According to DFT-PBEsol, antifluorite Li$_{2}$S(111) in Fm$\bar{3}$m, #225 (d$_{slab}$ = 13.1 Å) (remark: doubtful) has a separation of the film's two opposite outermost atomic planes of 11.24 Å and a minimum interatomic distance of 2.416 Å.

At the DFT-PBEsol level, an ultrathin sheet of Sn$_{5}$MgO$_{6}$ (remark: doubtful) shows an EA of 2.8 eV.

According to DFT-PBE, orthorhombic Zr$_{3}$HfSe$_{8}$ in C222, #21 has a calculated E$_{g}$ of 0.0 eV.

At the SevenNet-0 (machine-learned potential) level, orthorhombic In$_{2}$Ag$_{3}$Cd$_{3}$ in Fmmm, #69 shows an E$_{f}$ of 0.0 eV atom⁻¹.

At the BLYP level, monoclinic Ga$_{2}$InSc$_{3}$N$_{6}$ in Cm, #8 shows an electron effective mass m* of 0.46 m_e.

According to DFT (r2SCAN), an ultrathin sheet of NbScN$_{2}$Br$_{2}$ (remark: doubtful) has a VBM depth below vacuum of 7.2 eV.

Experimentally, CdI2 (P63mc) has a smallest direct gap of 3.8 eV (at an unstated temperature, by optical reflectivity, on a single crystal). According to HSE06@PBE, an ultrathin sheet of 4H-CdI$_{2}$ in P6$_{3}$mc, #186 (layer count 2) has a calculated direct band gap of 3.361 eV.

According to DFT-PBEsol, silver at the magnesium position (AgMg) in hexagonal ScMg$_{2}$ in P6$_{3}$/mmc, #194 (1 of 16 replaced) has a substitution energy of -0.2 eV.

According to MACE-MPA-0+D3(BJ) (machine-learned potential), germanium at the gallium position (GeGa) (next to 1 In and 3 Se) in trigonal Ga$_{3}$InSe$_{3}$S in P3m1, #156 (1 of 12 replaced) has a substitution energy of 1.0 eV.

According to PBE+D3(BJ), the (100) surface of KLaC2O6 in Pmn21 (7.7 Å film) has a VBM depth below vacuum of 5.7 eV.

In experiments on SnO2 (P42/mnm), the volume is 11.91 Å³/atom (diffraction). At the MACE-MPA-0 (machine-learned potential) level, tetragonal SnO$_{2}$ in I4/m, #87 shows a volume per atom of 16 A^3/atom.

At the DFT-PBEsol level, arsenic at the selenium position (AsSe) (site 2 of 2) in a sheet of Al$_{6}$Te$_{2}$SSe$_{3}$ (1 of 9 replaced) shows a substitution energy of 1.8 eV.

According to HSE06@PBE, monoclinic NaSb(001) in P2$_{1}$/c, #14 (d$_{slab}$ = 16.4 Å) has an EA of 2.5 eV.

At the hybrid DFT (HSE06) level, orthorhombic LiP$_{5}$(100) in Pna2$_{1}$, #33 (d$_{slab}$ = 5.3 Å) shows a calculated direct band gap of 1.401 eV.

According to rSCAN, orthorhombic ScYB$_{4}$ in Pmmm, #47 (remark: doubtful: it includes the strain energy of another functional's geometry) has an energy relative to the composition-weighted average of YB$_{2}$ and ScB$_{2}$ in their P6/mmm forms of 28.75 meV/atom.

Experiment gives GaN (P63mc) an electron affinity of 4.1 eV (n-type). According to DFT (r2SCAN), the (001) surface of rock-salt GaN in Fm-3m (8.4 Å film) has an EA of 4.0 eV.

According to DFT-PBE, monoclinic Ga$_{3}$In$_{3}$Te$_{5}$Se in Pm, #6 has a volume per atom of 28 A^3/atom.

According to DFT-PBEsol, orthorhombic Cr$_{2}$WSi$_{6}$(001) in C222, #21 (d$_{slab}$ = 6.4 Å) (remark: doubtful) has a γ$_{surf}$ of 2.2 J m⁻².

In the lab, PbCsF3 (Pm-3m) shows a volume of 22.12 Å³/atom (diffraction). At the DFT-PBE level, cubic PbCsF$_{3}$ in Pm$\bar{3}$m, #221 shows a volume per atom of 23 A^3/atom.

At the DFT (r2SCAN) level, tetragonal Na$_{3}$K$_{2}$Cl$_{5}$(100) in I4/mmm, #139 (d$_{slab}$ = 8.4 Å) shows an EA of 1.2 eV.

According to DFT-PBE, Si4GeC3 in P-43m has a unit-cell parameter a of 4.699 Å.

At the hybrid DFT (HSE06) level, a (010)-cut slab of W$_{2}$RuZr$_{3}$Si$_{3}$ (t$_{film}$ ≈ 12 Å, surface ∥ parent {10-10}_hex, Ti replacing the outermost Si) shows a calculated E$_{g}$ of 0.0 eV.

At the PET-OMat-S (machine-learned potential) level, monoclinic Ti$_{2}$ZrHf$_{3}$N$_{6}$ in Pm, #6 shows a polycrystalline shear wave velocity of 3.727 km s⁻¹ and a Debye temperature from elastic constants of 552.6 K.

At the DFT-PBEsol level, the (10-10) surface of TaMoN2 in P-3m1 (7.5 Å film) shows a vacuum work function of 4.5 eV.